First-principles data

## HfZrCu2SnSiP2 [P-4m2, tetragonal], superlattice, 2/2 stacking
PET-MAD-S 1.6 (machine-learned potential) results
ΔHf: -0.62 eV/atom

## MgCdSe2 [I-42d]
BLYP results
ΔHf: -1.12 eV/atom

## Ti2W2Co2CuAg [Pm], 2 + 2 superlattice
DFT-PBEsol results
density of states within about 0.4 eV of the Fermi energy: 0.826 states/eV per atom

## Ag2AlGaS4 [P3m1, trigonal], superlattice, 3/3 stacking
DFT-r2SCAN results
volume per atom: 18.6 Å³ per atom

## Cs2PdSb2 [Cmcm, orthorhombic]
DFT-HSE06 results
unit-cell edge length a: 7.729 Å
lattice constant b: 15.29 Å
c lattice constant: 6.838 Å
theoretical density: 5.060 g cm⁻³
mean nearest-neighbor separation: 3.085 Å
Sb–neighbour distance averaged over the 3 closest atoms: 2.703 Å

## BaSrO2 [P-6m2, hexagonal], superlattice, 1/1 stacking
PET-OMAD-S (machine-learned potential) results
GH: 36.71 GPa
aggregate Young's modulus Y (VRH): 95.24 GPa
Poisson's ratio (Voigt–Reuss–Hill average): 0.297
longitudinal wave speed cL in a polycrystal: 4.675 km s⁻¹
polycrystalline shear wave velocity: 2.511 km s⁻¹
θD^el: 316.6 K

## Sc2InAlN4 [Pm]
DFT-PBEsol results
average electron effective mass: 0.25 m_e

## NiAl2 [Fm-3m, cubic]
DFT-HSE06 results
ΔHf: -0.49 eV/atom

## Os4Ga [I4/m, tetragonal]
DFT-PBEsol results
volume per atom: 14.0 Å³ per atom

## silver(I) dicyanamide [Cmcm, orthorhombic]
EV93 results
average electron effective mass: 0.53 m_e

## CrWMn2O8 [Amm2, orthorhombic], superlattice, 1/1 stacking
DFT-r2SCAN results
ΔHf: -2.11 eV/atom

## MoWV8 [P4/m, tetragonal], superlattice, 1/1 stacking
DFT-r2SCAN results
ΔHf: -0.05 eV/atom

## Ti4AlGaO2 [P-6m2, hexagonal], superlattice, 1/1 stacking
PBEsol+DMFT results
long-time d-shell moment in the paramagnet (maximum over sites): 0.186 μ_B
highest instantaneous on-site magnetic moment of the d electrons: 1.604 μ_B
QP mass enhancement: 1.265

## YCd3 [Fm-3m, cubic]
DFT-PBEsol results
volume per atom: 21.9 Å³ per atom
measured: volume 25.45 Å³/atom (diffraction)

## HfCrCu6 [P4/mmm, tetragonal], superlattice, 1/1 stacking
DFT-PBEsol results
ΔHf: 0.19 eV/atom

## MgCd2Al [Cmcm, orthorhombic]
DFT-PBEsol results
remark: doubtful: differences from other cells or methods may come from unequal k-meshes, smearings or other settings
mean nearest-neighbor separation: 2.925 Å
unit-cell edge length a: 3.071 Å
lattice constant b: 11.46 Å
c lattice constant: 9.098 Å
Al–neighbour distance averaged over the 11 closest atoms: 2.972 Å

## TaWN [P4/nmm, tetragonal]
DFT-r2SCAN results
volume per atom: 12.5 Å³ per atom

## FeRuN4 [P21212, orthorhombic], superlattice, 2/2 stacking
DFT-PBEsol results
density of states within about 0.4 eV of the Fermi energy: 0.702 states/eV per atom

## Sr2La2CoRh [Amm2], 1 + 1 superlattice
r²SCAN+rVV10 results
ΔHf: -0.14 eV/atom

## ZrWSe4 [R3m, rhombohedral], superlattice, 1/1 stacking
optB86b-vdW results
density of states within about 0.4 eV of the Fermi energy: 0.290 states/eV per atom

## TiMoCu [P4/nmm]
SevenNet-l3i5 (machine-learned potential) results
elastic constant C44: 45.37 GPa
Poisson's ratio (Voigt–Reuss–Hill average): 0.368
longitudinal wave speed cL in a polycrystal: 5.087 km s⁻¹
polycrystalline shear wave velocity: 2.325 km s⁻¹
θD^el: 317.2 K

## Mn6CoNi [P-6m2, hexagonal], superlattice, 1/1 stacking
BEEF-vdW results
remark: doubtful: it includes the strain energy of another functional's geometry
ΔHf: 0.08 eV/atom

## Mo2C [P-3m1]
HSEsol results
bulk modulus B: 319 GPa
measured: Mo2C (phase not stated): bulk modulus 307 GPa

## CrRu2Zn2 [I4/mmm]
DFT-HSE06 results
remark: doubtful: it includes the strain energy of another functional's geometry
ΔHf: 0.15 eV/atom